Calculated properties

When the trigonal Bi2 P1 Y3(10-10) surface [P-3m1] (10.9 Å film) is calculated with DFT-PBEsol, the work function φ is 3.45 eV. We ran CHGNet 0.3.0 (machine-learned potential) on monoclinic As2 Ba1 O8 V1 [C2/m] and found that its atomic volume is 15.2 Å^3/atom. Experimentally, As2 Ba1 O8 V1 (P21/c) has a volume of 13.99 Å³/atom (diffraction).